DFT results

DFT-r2SCAN predicts that HfNi2Si2 in I4/mmm has a formation energy per atom of -0.8 eV per atom.
MS2 predicts that the (110) surface plane of Al-Cu compound Al$_2$Cu in Pmmm (8.7 Å film) has a theoretical band gap of 0.0 eV. In the lab, bulk Al2Cu (Al2Cu type, I4/mcm) shows a band gap of 0 eV (a metal, no gap).
DFT-PBEsol predicts that AlGaPSb in P3m1 has a formation energy per atom of -0.2 eV per atom.
rev-vdW-DF2 gives a sheet of ZrHfSe$_2$Te$_2$ in Pm (1 layer) (remark: doubtful: it includes the strain energy of another functional's geometry) a formation energy per atom of -1.0 eV per atom.
HSE06@PBE gives a sheet of HfSn2SSe5 in Cm (2 layers) (remark: doubtful) an electron affinity of 5.5 eV.
PET-OMat-S (machine-learned potential) gives neutral V$_\text{C}$ in Ta$_4$CN in P-3m1 (24-atom cell, from the pure elements) a formation energy of 2.7 eV.
WC gives the (001) surface of Pt3Pd2 in C2/m (13.1 Å film) a WF of 4.9 eV.
WC predicts that FeNiB in Fmmm has a DOS near E$_F$ (about ±0.2 eV) of 0.860 states/eV per atom, a spin polarization near the Fermi level of -7.03 % and a largest single-site spin moment (m$_{max}$) of 1.542 Bohr magnetons.
DFT-r2SCAN gives the indium aluminum telluride In$_5$Al$_3$Te$_8$ in C2 a density ρ of 5.426 g/cc, a nearest-neighbor distance averaged over all atoms of 2.774 Å, a unit cell dimension a of 12.07 Å, a lattice parameter b of 7.011 Å, a unit-cell edge length c of 12.12 Å and a β (conventional cell) of 90.10 deg.
TPSS predicts that neutral Pb$_\text{Zn}$ in lead zinc oxide PbZnO$_2$ in P4/nmm (32-atom cell) has a theoretical largest energy gap near the Fermi level of 1.233 eV and a theoretical energy of the lowest unoccupied state relative to the highest occupied state of 1.233 eV.
HSE06@PBE gives Al5GaN4P2 in P31m a theoretical band gap of 1.9 eV.
HSEsol predicts that the tin mercury sulfide SnHgS$_2$ in R3m has a theoretical band gap of 0.9 eV.
DFT-PBE predicts that the (11-20) surface plane of ferroelectric NbLiO$_3$ in R3c (5.1 Å film) has an electron affinity of 3.2 eV. In experiments on NbLiO3 (R3c), the electron affinity is 1.5 eV.
MACE-MPA-0 (machine-learned potential) gives the (100) surface plane of iridium nickel silicide IrNiSi$_2$ in Pmn2$_1$ (7.0 Å film) a specific surface energy of 1.9 J/m².
PET-OMat-S (machine-learned potential) gives L12 ZnPt3 in Pm-3m a volume per atom of 15 Å3/atom. In experiments on it, the volume is 14.75 Å³/atom (diffraction).
r2SCAN+D3(BJ) predicts that the (010) surface plane of Ga$_2$GeSiO$_7$ in Cm (4.1 Å film) has a theoretical minimum direct energy gap of 1.405 eV.
DFT-PBE predicts that the (11-20) surface plane of lithium zinc silicide Li$_2$ZnSi$_3$ in P3m1 (8.1 Å film) has a WF of 4.1 eV.
DFT-PBE gives P$_\text{Si}$ (site 2 of 4) in type-VIII clathrate Si (2.17% P) (remark: doubtful) a total magnetic moment per cell of 0.278 Bohr magnetons and a largest single-site spin moment (m$_{max}$) of 0.003 Bohr magnetons.
r2SCAN+D3(BJ) predicts that neutral V$_\text{Se}$ (site 2 of 2) in Bi$_3$SbSe$_2$Te$_4$ in Cm (30-atom cell, from the pure elements) has a formation energy of 1.9 eV.
HSE03 predicts that the (100) surface plane of zirconium titanium oxide ZrTiO$_4$ in I-4m2 (5.8 Å film) has a theoretical minimum direct energy gap of 4.138 eV. When bulk ZrTiO4 (alloy, Pbcn) is measured, the band gap is 3.65 eV (diffuse reflectance at room temperature).
DFT-r2SCAN gives GeBi$_2$Te$_4$ in R3m (remark: doubtful) an electron effective mass of 0.13 m_e.
DFT-PBEsol predicts that the (0001) surface plane of Fe-Co compound FeCo$_2$ in P-3m1 (6.2 Å film) has a WF of 5.0 eV.
CHGNet 0.3.0 (machine-learned potential) predicts that the (010) surface of SnSiO4 in Cmmm (9.6 Å film) has a specific surface energy of 1.0 J/m².
DFT-PBE predicts that Ga2NP in P3m1 has a formation energy per atom of -0.2 eV per atom.